DFT results

With GGA-PBEsol, we obtain for tetragonal CrFe5Al4 in P4/mmm a volume of 11.3 Å³/atom.
Calculations on tetragonal Ca2MgPd4Ga3 in P-4m2 with GGA-PBEsol yield a bulk modulus of 91 GPa.
Calculations on tetragonal CaSc2In4 in I4/mmm with PET-OMat-S (machine-learned potential) yield a lowest optical phonon at the zone centre (negative if imaginary) of 67.58 cm⁻¹.
With r²SCAN, we obtain for tetragonal Si3Ge7 in I-4m2 (uniaxial [100] strain of +2.4%, laterally clamped) an energy relative to the unstrained cell of 6.025 meV/atom and a uniaxial stress, positive in tension of 3.819 GPa.
With mBEEF, we obtain for triclinic C50H48N6Se2 in P-1 (remark: doubtful: it includes the strain energy of another functional's geometry) a formation energy of 0.00 eV/atom.
Calculations on VIn3O6 in R3 (spins alternating (10-11) planes) with mBEEF (remark: doubtful: it includes the strain energy of another functional's geometry) yield an energy relative to the ferromagnetic start of 190.1 meV per V atom.
With r²SCAN, we obtain for orthorhombic YTaO4 in Cmc21 a transverse speed of sound in a polycrystal of 3.267 km/s and an elastic Debye temperature of 457.0 K.
Calculations on tetragonal Cs2TaOBr5 in I4mm with HSE yield a theoretical smallest direct gap of 3.214 eV and a hole mass (harmonic mean over directions) of 1.413 m_e.
Calculations on orthorhombic Ba2ZnGa in Imm2 with r²SCAN (remark: doubtful: the k-mesh, or the interpolation on it, may be too coarse) yield a lattice constant a of 4.018 Å, a lattice constant b of 5.692 Å and a lattice constant c of 11.05 Å.
Calculations on orthorhombic Mn2B2Si in Cmmm with PET-OMat-S (machine-learned potential) yield a volume of 8.7 Å³/atom.
Calculations on Sr2Cu2GaGe3 in Amm2 with LDA+SOC yield a density of states within about 0.2 eV of the Fermi level of 0.425 states/eV per atom.
Calculations on trigonal Ru7Rh2Ni in P3m1 ((0001)-plane biaxial strain: -4.5%, cell clamped out of plane) with MS-B86bl yield a density of states within about 0.2 eV of the Fermi level of 0.838 states/eV per atom.
Calculations on monoclinic YCuSnS3 in P21/m ((001) in-plane biaxial strain of +1.5%) with PET-OMAD-S (machine-learned potential) yield an energy relative to the unstrained cell of 2.233 meV/atom and a mean in-plane stress, positive in tension of 1.103 GPa.
Calculations on wurtzite BP in P63mc with HSE yield a volume of 11.5 Å³/atom. Measurements on BP (F-43m) find a volume of 11.68 Å³/atom (diffraction).
Calculations on GeBi2Te4 in R3m (R3m order with 20% unlike pairs) with HSE yield a theoretical band gap of 0.57 eV. In the lab, GeBi2Te4 (trigonal, R-3m) shows a band gap of 0.19 eV.
With GGA-PBEsol, we obtain for monoclinic Ca4FeNi2C5 in C2/m ((001) in-plane biaxial strain of -1.5%) (remark: not the ground state) a longest distance from Ca to its first shell of neighbours of 3.162 Å and a strain normal to the (001) plane of 1.806 %.
Calculations on tetragonal ScRuSn5 in P4/mmm with rMS-RPBEl yield a volume of 22.9 Å³/atom.
With HSE, we obtain for InS in Pnnm a theoretical band gap of 2.11 eV. Experimentally, it has a band gap of 1.9 eV (orthorhombic).
Calculations on tetragonal UFe2Ge2 in I4/mmm with rVV10 yield a theoretical band gap of 0.00 eV. Experiment gives it a band gap of 0 eV (ThCr2Si2 type, a metal, no gap).
Calculations on tetragonal RhIn3 in P42/mnm (at 2 GPa) with r²SCAN yield a change in volume of -2.165 %.
With r²SCAN, we obtain for tetragonal WNb6 in I4/mmm a volume of 17.6 Å³/atom.
Calculations on monoclinic CaPb2O5 in C2/c with BLYP (remark: doubtful) yield a hole mass (harmonic mean over directions) of 1.503 m_e.
With r²SCAN, we obtain for HfSn3S7Se in R3m a mean electron effective mass of 0.42 m_e.
Calculations on rhombohedral Cr3Mo3Ge2 in R32 with r²SCAN yield a density of states within about 0.2 eV of the Fermi level of 0.616 states/eV per atom.
With LAK, we obtain for monoclinic In5GaNAs5 in Cm (at 6 GPa) a theoretical band gap of 0.00 eV.
With HSE, we obtain for rhombohedral KHCl2 in R-3m (in the unit cell of KHBr2) a theoretical band gap of 6.25 eV.
With r²SCAN, we obtain for hexagonal Pd2Pb3 in P63/mmc a volume of 24.1 Å³/atom.
With r²SCAN, we obtain for monoclinic Cu4LiAl in C2/m (+1% uniaxial deformation along [001]) a volume of 12.1 Å³/atom.
With r²SCAN, we obtain for Mn4Co5 in I4/mmm a volume of 12.2 Å³/atom.
With DFT-LDA, we obtain for cubic Cs2NbI6 in Fm-3m ((110) in-plane biaxial strain of +2.4%) (remark: doubtful: a missing or small moment may come from starting with too little spin, or none) a density of states within about 0.2 eV of the Fermi level of 1.134 states/eV per atom.
Calculations on cubic NbRu7 in Fm-3m with RPA@r2SCAN yield a formation energy of -0.02 eV/atom.
With rev-vdW-DF2, we obtain for rhombohedral H4GeNBr3 in R3 (remark: doubtful: it relaxed to a cell whose proportions differ from the given one's by over 8%) a lowest optical phonon at the zone centre (negative if imaginary) of 46.22 cm⁻¹, an onset of strong absorption (10 per μm) of 2.018 eV, a reflectance at 589 nm of 25.11 %, a refractive index at 589 nm of 2.846, an extinction coefficient at 589 nm of 0.639 and a refractive index at 193 nm of 1.748.